DFT results

bismuth sulfide, two-dimensional (2D) nanosheet
functional: LDA (VWN)
theoretical smallest valence-to-conduction band gap at the same k-point: 1.448 eV

Ca6PBiCl6 [P4/mmm]
functional: LDA
theoretical smallest valence-to-conduction band gap at the same k-point: 1.571 eV

LiAgO [I4/mmm]
functional: HSE06
theoretical smallest valence-to-conduction band gap at the same k-point: 2.944 eV

FeCsS2 [Immm]
functional: PBE0
theoretical smallest valence-to-conduction band gap at the same k-point: 3.582 eV
largest atomic spin magnetic moment: 3.571 Bohr magnetons

WMoS2Se2 [Cm], +1% biaxial strain in the (100) plane, other dimensions held
functional: PBE+D3(BJ)
theoretical smallest valence-to-conduction band gap at the same k-point: 0.939 eV
lab value: WMoS2Se2 (alloy, P63/mmc): optical gap 1.74 eV (nanostructure, UV-Vis absorbance)

Ga4P3Sb [Amm2]
functional: LAK
theoretical smallest valence-to-conduction band gap at the same k-point: 0.513 eV

AlScBiN3 [P3m1]
functional: WC
remark: doubtful: the gap is so narrow that the bands may be crossed or inverted
theoretical smallest valence-to-conduction band gap at the same k-point: 1.439 eV

SnZrS3Se [P3m1]
functional: PBE
theoretical smallest valence-to-conduction band gap at the same k-point: 1.300 eV